First-principles data

Q: What does DFT-r2SCAN give for rhombohedral FePdNi2 in No. 160 (-2% axial strain in the [0001] direction)?
A: The lattice constant a is 2.622 Å, the lattice parameter c is 24.43 Å, the crystal density is 9.579 g/cm3, the mean nearest-neighbour distance is 2.493 Å, the d_min(Pd–first shell) is 2.620 Å and the maximum first-shell bond length around palladium is 2.624 Å.

Measurements on Nb2C (P-3m1) find a = 3.128, c = 4.974 Å (Mo2C type, pseudohexagonal) and a density of 7.85 g/cm³ (Mo2C type, x-ray).
Q: What does DFT-PBEsol give for trigonal diniobium carbide (Nb2C) in No. 164?
A: The lattice constant a is 3.108 Å, the lattice parameter c is 4.947 Å, the crystal density is 7.938 g/cm3, the mean nearest-neighbour distance is 2.180 Å, the d_min(Nb–first shell) is 2.180 Å and the maximum first-shell bond length around niobium is 2.180 Å.

Q: What does DFT-PBEsol give for FePd in Pm-3m (remark: not the ground state)?
A: The lattice constant a is 2.998 Å, the crystal density is 9.998 g/cm3 and the mean nearest-neighbour distance is 2.597 Å.

Q: What does DFT-PBEsol give for La2RuAlO6 in P4/mmm?
A: The lattice constant a is 3.856 Å, the lattice parameter c is 7.700 Å, the crystal density is 7.278 g/cm3, the mean nearest-neighbour distance is 2.059 Å, the d_min(Al–first shell) is 1.845 Å and the maximum first-shell bond length around aluminum is 1.928 Å.

As measured, BaSe (B1, Fm-3m) at ambient pressure has a density of 5.02 g/cm³. As measured, BaSe (Fm-3m) at ambient pressure has a = 6.6 Å.
Task: estimate the DFT-PBEsol result for rock-salt BaSe in Fm-3m (at 1.5 GPa).
Answer: lattice constant a 6.475 Å, crystal density 5.292 g/cm3, mean nearest-neighbour distance 3.238 Å, d_min(Se–first shell) 3.238 Å, maximum first-shell bond length around selenium 3.238 Å and volume strain εV -3.377 %

Measurements on unstrained MgGeO3 (ilmenite, R-3) find a density of 4.97 g/cm³.
Q: What does DFT-PBEsol give for perovskite magnesium metagermanate in No. 62 (+1% (001) biaxial strain)?
A: The lattice constant a is 5.195 Å, the lattice parameter b is 7.323 Å, the lattice parameter c is 4.930 Å, the crystal density is 5.133 g/cm3, the mean nearest-neighbour distance is 1.935 Å and the d_min(Mg–first shell) is 2.036 Å.

Task: estimate the DFT-PBE result for trigonal Pb3Ge13 in No. 156 (under an applied pressure of 1 GPa).
Answer: lattice constant a 4.199 Å, lattice parameter c 28.01 Å, crystal density 6.081 g/cm3, mean nearest-neighbour distance 2.535 Å, d_min(Ge–first shell) 2.462 Å and maximum first-shell bond length around germanium 2.782 Å

Experimentally, unstrained CuZr (amorphous) has a density of 7.3 g/cm³. Experimentally, unstrained CuZr (CsCl type, Pm-3m) has a = 3.262 Å.
Q: What does DFT-PBEsol give for cubic CuZr in No. 221 (-2% (111) biaxial strain)?
A: The lattice constant a is 3.207 Å, the crystal density is 7.804 g/cm3, the mean nearest-neighbour distance is 2.750 Å, the d_min(Cu–first shell) is 2.750 Å, the maximum first-shell bond length around copper is 2.855 Å and the (111) out-of-plane strain is 2.236 %.

Task: estimate the rev-vdW-DF2 result for tetragonal ZnCu2SnO4 in No. 99.
Answer: lattice constant a 3.856 Å, lattice parameter c 7.492 Å, crystal density 5.592 g/cm3 and mean nearest-neighbour distance 2.000 Å

When Au (Fm-3m) is measured, a = 4.07 Å (cubic) and the density is 19.3 g/cm³ (native gold).
Q: What does DFT-PBEsol give for gold (Au)?
A: The lattice constant a is 4.080 Å, the crystal density is 19.27 g/cm3, the mean nearest-neighbour distance is 2.885 Å and the shortest Au–X distance (X any atom) is 2.885 Å.

Q: What does DFT-PBEsol give for orthorhombic ordered InTe0.5S0.5 in No. 46 (+2.4% (001) biaxial strain)?
A: The lattice constant a is 6.903 Å, the lattice parameter b is 8.323 Å, the lattice parameter c is 7.966 Å, the crystal density is 5.650 g/cm3, the mean nearest-neighbour distance is 2.798 Å and the d_min(Te–first shell) is 2.827 Å.

Q: What does DFT-PBEsol give for Li7NbO6 in R3?
A: The lattice constant a is 5.521 Å, the lattice parameter c is 14.54 Å, the crystal density is 3.084 g/cm3, the mean nearest-neighbour distance is 1.919 Å, the d_min(Nb–first shell) is 1.982 Å and the maximum first-shell bond length around niobium is 2.030 Å.

Task: estimate the rev-vdW-DF2 result for In7GaTeSe7 in P3m1.
Answer: lattice constant a 4.063 Å, lattice parameter c 33.51 Å, crystal density 5.386 g/cm3, mean nearest-neighbour distance 2.668 Å, d_min(In–first shell) 2.631 Å and maximum first-shell bond length around indium 2.810 Å

As measured, InP (F-43m) has a density of 4.78 g/cm³ (single crystal, 298 K).
Q: What does DFT-PBE give for InP in R-3m?
A: The lattice constant a is 4.190 Å, the lattice parameter c is 20.92 Å, the crystal density is 4.566 g/cm3, the mean nearest-neighbour distance is 2.413 Å and the shortest In–X distance (X any atom) is 2.604 Å.

Q: What does DFT-PBEsol give for HfV4C2N3 in R3m (at 8 GPa)?
A: The lattice constant a is 2.944 Å, the lattice parameter c is 35.95 Å, the crystal density is 8.277 g/cm3 and the mean nearest-neighbour distance is 2.053 Å.

Q: What does DFT-PBE give for rhombohedral Ba2LaTaO6 in No. 148 (+3% (0001) biaxial strain)?
A: The lattice constant a is 6.386 Å, the lattice parameter c is 14.57 Å, the crystal density is 6.686 g/cm3, the mean nearest-neighbour distance is 2.238 Å, the d_min(O–first shell) is 2.037 Å and the maximum first-shell bond length around oxygen is 2.037 Å.

Q: What does DFT-PBEsol give for rhombohedral Co2Ni3Si10 in No. 166 (-1.6% (0001) biaxial strain)?
A: The lattice constant a is 3.713 Å, the lattice parameter c is 46.92 Å, the crystal density is 5.111 g/cm3, the mean nearest-neighbour distance is 2.272 Å, the d_min(Ni–first shell) is 2.274 Å and the maximum first-shell bond length around nickel is 2.408 Å.

Q: What does DFT-PBE give for hexagonal V7Co6B2C6 in No. 175?
A: The lattice constant a is 9.125 Å and the lattice parameter c is 2.831 Å.

Task: estimate the DFT-r2SCAN result for tetragonal Sr2HfRuO6 in No. 127.
Answer: lattice constant a 5.593 Å, lattice parameter c 8.153 Å, crystal density 7.171 g/cm3, mean nearest-neighbour distance 2.126 Å, d_min(Ru–first shell) 1.979 Å and maximum first-shell bond length around ruthenium 2.015 Å

In the lab, Ba2Zr6BCl17 (I4/m) at ambient pressure shows a = 11.473, c = 9.881 Å (diffraction).
Q: What does DFT-PBEsol give for tetragonal Ba2Zr6BCl17 in No. 87 (under an applied pressure of 1 GPa)?
A: The lattice constant a is 11.27 Å, the lattice parameter c is 9.789 Å, the crystal density is 3.837 g/cm3, the mean nearest-neighbour distance is 2.521 Å, the d_min(B–first shell) is 2.277 Å and the maximum first-shell bond length around boron is 2.299 Å.

Task: estimate the DFT-r2SCAN result for cubic ordered Hf0.75Ti0.25N in No. 221 (+1% axial strain in the [111] direction).
Answer: lattice constant a 4.466 Å, crystal density 11.92 g/cm3, mean nearest-neighbour distance 2.233 Å, d_min(Ti–first shell) 2.233 Å, maximum first-shell bond length around titanium 2.233 Å and mean strain normal to the load axis -0.295 %

Q: What does PBE+D3(BJ) give for monoclinic WMo3S5Se3 in No. 8 (+0.8% (100) biaxial strain)?
A: The lattice constant a is 25.25 Å, the lattice parameter b is 3.224 Å, the lattice parameter c is 5.580 Å, the crystal density is 6.515 g/cm3, the mean nearest-neighbour distance is 2.437 Å and the d_min(W–first shell) is 2.403 Å.

Q: What does DFT-PBE give for trigonal Cd3HgZn2Se6 in No. 156?
A: The lattice constant a is 4.270 Å, the lattice parameter c is 21.14 Å, the crystal density is 5.684 g/cm3 and the mean nearest-neighbour distance is 2.587 Å.

Task: estimate the DFT-PBEsol result for monoclinic ordered Mg0.5Zn0.5O in No. 8 (-1% (001) biaxial strain).
Answer: lattice constant a 16.70 Å, lattice parameter b 3.235 Å, lattice parameter c 5.220 Å, crystal density 4.299 g/cm3, mean nearest-neighbour distance 1.962 Å and d_min(O–first shell) 1.953 Å

Q: What does DFT-r2SCAN give for orthorhombic Ag6GaSb in No. 25 (-0.75% axial strain in the [100] direction)?
A: The lattice constant a is 4.692 Å, the lattice parameter b is 6.105 Å, the lattice parameter c is 5.083 Å, the crystal density is 9.565 g/cm3, the mean nearest-neighbour distance is 2.883 Å and the d_min(Ag–first shell) is 2.860 Å.

In the lab, Ta2Si (I4/mcm) shows a = 6.157 Å (tetragonal) and a density of 13.5 g/cm³ (C16, calculated from lattice constants).
Task: estimate the DFT-PBEsol result for tetragonal ditantalum silicide (Ta2Si) in No. 140.
Answer: lattice constant a 6.141 Å, lattice parameter c 5.038 Å, crystal density 13.63 g/cm3, mean nearest-neighbour distance 2.587 Å, d_min(Si–first shell) 2.519 Å and maximum first-shell bond length around silicon 2.621 Å

Task: estimate the DFT (LDA) result for SiGe in Cm.
Answer: lattice constant a 14.47 Å, lattice parameter b 3.886 Å, lattice parameter c 9.283 Å, crystal density 3.998 g/cm3, mean nearest-neighbour distance 2.365 Å and conventional-cell β 106.0 °

Q: What does DFT-PBEsol give for rhombohedral InAlO3 in No. 155 (-0.5% (0001) biaxial strain)?
A: The lattice constant a is 5.163 Å, the lattice parameter c is 13.65 Å, the crystal density is 6.004 g/cm3, the mean nearest-neighbour distance is 1.966 Å, the d_min(In–first shell) is 2.071 Å and the maximum first-shell bond length around indium is 2.277 Å.

Task: estimate the rev-vdW-DF2 result for hexagonal MoZrSe4 in No. 187 (-2% (0001) biaxial strain).
Answer: lattice constant a 3.420 Å, lattice parameter c 13.05 Å, crystal density 6.320 g/cm3, mean nearest-neighbour distance 2.609 Å, d_min(Se–first shell) 2.565 Å and maximum first-shell bond length around selenium 2.653 Å

Task: estimate the DFT-PBEsol result for orthorhombic Y4Al4Ge3Si in No. 38 (+2% (001) biaxial strain).
Answer: lattice constant a 11.66 Å, lattice parameter b 4.096 Å, lattice parameter c 10.16 Å, crystal density 4.859 g/cm3, mean nearest-neighbour distance 2.779 Å and d_min(Ge–first shell) 2.724 Å

Task: estimate the DFT-PBE result for monoclinic Pd2HgAg in No. 12 (+1% (010) biaxial strain).
Answer: lattice constant a 9.443 Å, lattice parameter b 2.953 Å, lattice parameter c 5.092 Å, crystal density 12.43 g/cm3, mean nearest-neighbour distance 2.865 Å and d_min(Ag–first shell) 2.869 Å

Task: estimate the DFT-PBE result for GaVGe2 in P63mc.
Answer: lattice constant a 3.992 Å, lattice parameter c 10.76 Å, crystal density 5.946 g/cm3 and mean nearest-neighbour distance 2.541 Å